DFT results

Compound  Symmetry  System  Method  Remark  Result  measured
BiPd(11-20) slab  P6<sub>3</sub>/mmc  13.0 Å film  PW91  doubtful: it includes the strain energy of another functional's geometry  surface energy 0.68 J/m²  -
silver nitrite  Imm2  two-dimensional (2D) nanosheet, 2 layers  DFT (LDA)  -  cleavage energy 0.68 J/m²  -
zinc-blende germanium carbide  F-43m  -  DFT (LDA)  -  volume 11.7 Å³ per atom  -
O3-NaRhO2  R-3m  Ca substituting for Na, 14.3% Ca  DFT-PBEsol  -  calculated widest gap near the Fermi level 1.153 eV; calculated gap between filled and empty levels 0.000 eV  undoped NaRhO2 (R-3m): band gap 1.8 eV (298 K, UV-vis diffuse reflectance)
YCuAs2  P4/nmm  (100) surface, 5.8 Å film  DFT-PBEsol  -  mean distance to the nearest neighbour 2.589 Å; distance between the film's outermost nuclei 4.414 Å; shortest distance between two atoms 2.351 Å  -
lithium iron(III) oxide(001) slab  I4<sub>1</sub>/amd  8.1 Å film  DFT-PBEsol  -  work function 4.33 eV  -
Hf<sub>2</sub>Nb<sub>3</sub>CN<sub>4</sub>  Immm  -  DFT-PBE  -  formation energy -1.21 eV per atom  -
NaLiCu<sub>2</sub>O<sub>2</sub>  Immm  -  DFT-PBEsol  doubtful  hole mass (harmonic mean over directions) 2.798 m_e  -